Computed values

HSE06 run on TaRh₂B₄ [Immm], [001] axis strained uniaxially by -1.5% finished: density of states within about 0.2 eV of the Fermi level = 0.171 states/eV per atom, energy relative to the unstrained cell = 3.432 meV/atom, uniaxial stress, positive in tension = -7.764 GPa
r2SCAN+rVV10 run on SrNiCuGa [R3m] finished: calculated band gap = 0.0 eV
PBEsol run on ordered CaHf₀.₅Ti₀.₅Sb₂ [P2/m] finished: formation energy = -0.7 eV per atom
r2SCAN+SOC run on ordered Ag₂AuTa₀.₅Nb₀.₅S₄ [P4̄m2], -3% biaxial (001) strain at constant perpendicular cell length finished: calculated smallest direct gap = 1.759 eV
HSEsol run on MgLa2Y [P4/mmm] finished: density of states within about 0.2 eV of the Fermi level = 1.151 states/eV per atom, mean Fermi velocity = 3.182 10⁵ m/s
PBEsol run on BaSr₃Sb₂O [I4mm] finished: volume = 31 Å³ per atom
r2SCAN run on WNbSi₄ [P4/nmm] finished: density of states within about 0.4 eV of the Fermi level = 0.217 states/eV per atom
HSE06 run on SrCuO2 [Cmcm], -3% biaxial strain in the (010) plane finished: volume = 14 Å³ per atom
r2SCAN+D3(BJ)+SOC run on ordered Hf₀.₈Zr₀.₂ [I4/m] finished: formation energy = 0.1 eV per atom
MS2 run on InAl2NP2 [I-4m2], +2.25% shear strain between [100] and [001] finished: energy relative to the unstrained cell = 1.610 meV/atom, shear stress = 1.176 GPa
r2SCAN run on Cu2InGaTe4 [I-4] finished: lowest optical phonon at the zone centre (negative if imaginary) = 54.73 cm⁻¹, mean lattice thermal conductivity at 300 K = 8.176 W/(m K), lattice thermal conductivity across the c axis at 300 K = 8.209 W/(m K), lattice thermal conductivity along the c axis at 300 K = 8.111 W/(m K), mean lattice thermal conductivity at 300 K with a single isotope of each element = 8.301 W/(m K)
PBEsol run on 27R-SiC, [0001] axis strained uniaxially by -2% finished: lowest optical phonon at the zone centre (negative if imaginary) = 99.31 cm⁻¹, mean electronic relative permittivity = 7.153, long-wavelength refractive index (mean over directions) = 2.675, birefringence (extraordinary less ordinary index) = 0.029; vs expt.: unstrained SiC (3C, F-43m): electronic permittivity = 6.38 (298 K); unstrained SiC (6-layer polytype, P63mc): size of the birefringence = 0.043 (at 589 nm, Thibault's sodium-light value); unstrained SiC (phase not stated): refractive index = 2.654
HSE06 run on Mn₂PtGe [P4/mmm], [100] axis strained uniaxially by -1.2% finished: calculated band gap = 0.0 eV
MS-PBEl run on MnP-type NiSi [Pnma], -1% biaxial strain in the (100) plane finished: density of states within about 0.2 eV of the Fermi level = 0.228 states/eV per atom, energy relative to the unstrained cell = 2.342 meV/atom, mean in-plane stress, positive in tension = -3.264 GPa
HISS run on Ba4MgAl [P4/mmm] (remark: without LO-TO splitting) finished: highest zone-center phonon = 165 cm⁻¹
HSE06 run on AuIrS₂ [R3̄m], [0001] axis strained uniaxially by -2% finished: lattice constant a = 3.618 Å, lattice constant c = 20.26 Å, density = 9.832 g/cm³, mean distance to the nearest neighbour = 2.294 Å, shortest distance from Au to its first shell of neighbours = 2.272 Å, longest distance from Au to its first shell of neighbours = 2.272 Å
HSE06 run on Cr3Si [Pm-3n] finished: formation energy = 0.5 eV per atom; vs expt.: formation enthalpy = -30 kcal/mol (298 K)
r2SCAN+SOC run on Ga₄N₂PAs [I4̄2m] finished: volume = 16 Å³ per atom
MS-PBEl run on Hf₆NiGe₂ [P6̄2m] finished: density of states within about 0.2 eV of the Fermi level = 0.859 states/eV per atom
PBEsol run on SrAu₅ [F4̄3m] finished: volume = 20 Å³ per atom; vs expt.: SrAu5 (P6/mmm): volume = 21.10 Å³/atom (diffraction)
DD-r2SCANH run on MgCd₂Se₃ [Cc] finished: calculated smallest direct gap = 2.746 eV
PBEsol run on RbAgS [P4/nmm] finished: lowest optical phonon at the zone centre (negative if imaginary) = 56.29 cm⁻¹
r2SCAN+rVV10 run on ScCoNi2B2 [Cccm] (remark: doubtful: the cell and its end members may not have kept one structure) finished: energy of mixing from ScCo3B2 and ScNi3B2 in the P6/mmm structure = -19.25 meV/atom
HSE06 run on NaBiZr₂O₆ [R3] (remark: doubtful: two programs disagree under PBEsol) finished: formation energy = -2.7 eV per atom
HSE06 run on SrAu₂As₂ [I4/mmm], keeping the SrPd₂As₂ lattice finished: density of states within about 0.2 eV of the Fermi level = 0.276 states/eV per atom
PBEsol on HSE06 bands with spin–orbit coupling run on In₂AlN₃ [P3m1] finished: hole mobility at 300 K (in the basal plane) = 80.04 cm²/(V s), hole mobility at 300 K (along c) = 16.21 cm²/(V s), hole mobility at 300 K (along the stress) = 16.21 cm²/(V s), hole mobility at 300 K (across the stress, on average) = 80.04 cm²/(V s)
r2SCAN run on CsAuZnSe₂ [Cmme], applied [001]–[100] shear of +2.25% (remark: without LO-TO splitting) finished: highest zone-center phonon = 227 cm⁻¹
r2SCAN run on Ba2SrNa [Cmmm] finished: volume = 58 Å³ per atom
MACE-MPA-0 (machine-learned potential) run on ordered Cs₂Sr₂As₀.₅P₀.₅Bi [I4mm] finished: formation energy = -0.7 eV per atom
LDA run on KSnP [R3m] finished: hole mass (harmonic mean over directions) = 0.337 m_e
HSE06 run on SbSAt [P2₁/m] finished: calculated smallest direct gap = 1.996 eV, hole mass (harmonic mean over directions) = 1.420 m_e
Stillinger-Weber (force field) run on ordered CdS₀.₂₅Se₀.₇₅ [Pm], (001)-plane biaxial strain: +1.6% finished: energy relative to the unstrained cell = 4.873 meV/atom, mean in-plane stress, positive in tension = 1.742 GPa